| Formula | Space group | expt. | Method | Average volume per atom [Å3/atom] |
|---|---|---|---|---|
| NiFe2SiO6 | R3 | - | r²SCAN+U | 9 |
| FeAuF6 | P-1 | - | r²SCAN+U | 14 |
| SrCoO2 | Cmcm | - | r²SCAN+U | 14 |
| Fe3Te | P-3m1 | - | DFT-r2SCAN | 18 |
| In7GeIrO8 | F-43m | - | DFT-r2SCAN | 15 |
| VCr2C2 | Cmcm | volume 9.27 Å³/atom (diffraction) | DFT-r2SCAN | 10 |
| CrSnOsO6 | P42nm | - | r²SCAN+U | 11 |
| CrNb3S6 | P6322 | - | r²SCAN+rVV10 | 17 |
| Ca3Si8P8Cl6 | P312 | - | r²SCAN+rVV10 | 24 |
| RbMgMnSb2 | I-4m2 | - | DFT-r2SCAN | 31 |
| K2GeTeS2 | C2/m | - | r²SCAN+rVV10 | 31 |
| YScPt2 | P4/mmm | - | DFT-r2SCAN | 19 |